CHGNet 0.3.0 (machine-learned potential) gives KUCuS3 (Cmcm) (+1.5% uniaxial strain along [001]) a mean atomic volume of 23.8 A^3/atom. In experiments on unstrained KUCuS3 (Cmcm), the volume is 23.66 Å³/atom (293 K, diffraction). r²SCAN+D3(BJ) gives C2N4O4Se3 (C2/c) an effective mass of electrons of 2.11 m_e.